We ran PBE on orthorhombic AsIn3Sb2 (Imm2) (uniaxial strain ε = +1.5% along [100]) and found that its lowest Γ-point phonon frequency excluding acoustic modes (imaginary reported as negative) is 40.35 cm-1.

We ran Stillinger-Weber (force field) on cubic CdS (F-43m) ((001) in-plane biaxial strain of -1.5%) and found that its E(ε) − E(0) is 4.299 meV atom⁻¹ and its mean in-plane normal stress in the tension-positive convention is -1.887 GPa.

We ran CHGNet 0.3.0 (machine-learned potential) on Pt2Si (I4/mmm) (remark: doubtful; without LO-TO splitting) and found that its highest optical phonon frequency at Γ is 212 cm-1.

We ran r²SCAN+D3(BJ) on monoclinic Al6As3P2Sb (Cm) (keeping the Ga6P2As3Sb lattice) (remark: doubtful) and found that its hole effective mass (harmonic mean over directions) is 0.311 m0.

When hexagonal GePdPt (P-62m) is calculated with PBE, the volume is 16 Å³/atom.

In the lab, Se (P3121) shows a volume of 27.10 Å³/atom (diffraction). We ran PET-OMAD-S (machine-learned potential) on t-Se (remark: doubtful: it relaxed to a cell whose proportions differ from the given one's by over 8%) and found that its volume is 24 Å³/atom.

Experiment gives unstrained NiSi2 (Fm-3m) a volume of 13.17 Å³/atom (diffraction). When cubic NiSi2 (Fm-3m) (uniaxial strain ε = +2.4% along [001]) is calculated with PET-OMat-S (machine-learned potential), the volume is 13 Å³/atom.

When trigonal ordered Hf0.5Ti0.5S2 (P-3m1) is calculated with optB88-vdW, the lowest Γ-point phonon frequency excluding acoustic modes (imaginary reported as negative) is -59.78 cm-1.

We ran r2SCAN on monoclinic BiCoFe2O6 (P21/c) and found that its magnetization M is 0.0 μB/atom.

We ran PBEsol on hexagonal CCrInSc (P-6m2) and found that its electronic density of states near the Fermi level (within about 0.2 eV) is 0.777 states/eV per atom, its spin polarisation near the Fermi level is 38.13 % and its max. atomic spin moment ms is 1.349 μ_B.

We ran r²SCAN0 on tetragonal Al2BiLaO6 (P42/mcm) (remark: doubtful: it includes the strain energy of another functional's geometry) and found that its ΔE vs. I-42m order is 4.551 meV atom⁻¹.

When monoclinic GeN8Si4Zr (Pm) ((001) in-plane biaxial strain of -3.6%) is calculated with GFN1-xTB (tight binding), the E(ε) − E(0) is 27.30 meV atom⁻¹ and the mean in-plane normal stress in the tension-positive convention is -10.62 GPa.

We ran LDA on rhombohedral Ge2PbSi5 (R3m) and found that its volume is 22 Å³/atom.

We ran r2SCAN on trigonal Ga2InP2Sb (P3m1) and found that its c44 is 33.69 GPa, its Poisson's ratio from the Hill-averaged bulk and shear moduli is 0.253, its Vickers hardness (empirical model) is 5.756 GPa, its longitudinal sound speed in the polycrystalline material is 4.859 km s⁻¹, its aggregate shear-wave velocity VS is 2.795 km s⁻¹ and its elastic Debye temperature θD is 316.7 K.

When tetragonal O9Pb3SnZr2 (P4/mmm) (P = 4 GPa) is calculated with MS2 (remark: doubtful), the hole effective mass (harmonic mean over directions) is 0.485 m0.

When FePtPd (P3m1) is calculated with PBE (remark: not the ground state), the ħω_p,c is 4.899 eV, the ⟨ρλ⟩ (orientational average) is 7.690 10⁻¹⁶ Ω m², the ρλ figure of merit for basal-plane transport is 6.360 10⁻¹⁶ Ω m² and the bulk resistivity × MFP, c direction is 13.22 10⁻¹⁶ Ω m².

We ran PBE on V4FeSiC2 (I4/mcm) and found that its magnetization M is 0.3 μB/atom.

Experimentally, unstrained BN (wurtzite, P63mc) has a = 2.553, c = 4.228 Å (XRD) and a density of 3.48 g/cm³ (300 K). When w-BN (P63mc) (+0.8% biaxial strain in the (11-20) plane) is calculated with PBEsol, the lattice parameter a is 2.557 Å, the unit cell dimension c is 4.239 Å, the ρ is 3.451 g cm⁻³, the ⟨dNN⟩ is 1.563 Å, the smallest first-neighbour distance of nitrogen is 1.563 Å and the maximum distance from N to its first-shell neighbors is 1.588 Å.

In experiments on unstrained H2Sc (Fm-3m), the volume is 9.12 Å³/atom (diffraction). We ran PBEsol on fcc H2Sc ((001) in-plane biaxial strain of +3%) and found that its volume is 9 Å³/atom.

We ran PBEsol on tetragonal Cl3HRb4 (P4/mmm) ((100) in-plane biaxial strain of -0.5%) and found that its E(ε) − E(0) is 0.245 meV atom⁻¹ and its mean in-plane normal stress in the tension-positive convention is -0.145 GPa.

We ran PBE0@PBE on monoclinic ordered Al0.25In0.5Ga0.25N (Cm) (sheared by +1.5% between the [010] and [100] axes) and found that its computed energy gap is 2.3 eV.

Experiment gives CaGaHSn (P3m1) a volume of 20.68 Å³/atom (diffraction). When trigonal CaGaHSn (P3m1) is calculated with PBE, the volume is 21 Å³/atom.

We ran PET-OMAD-S (machine-learned potential) on hexagonal ordered Sn0.5Ge0.5 (P63/mmc) and found that its E_form is 0.1 eV/atom.

In the lab, O2Zr (monoclinic, P21/c) shows a smallest direct gap of 5.3 eV (electron energy loss spectroscopy). When monoclinic O2Zr (C2/m) is calculated with AM05, the computed direct gap Eg,dir is 4.655 eV.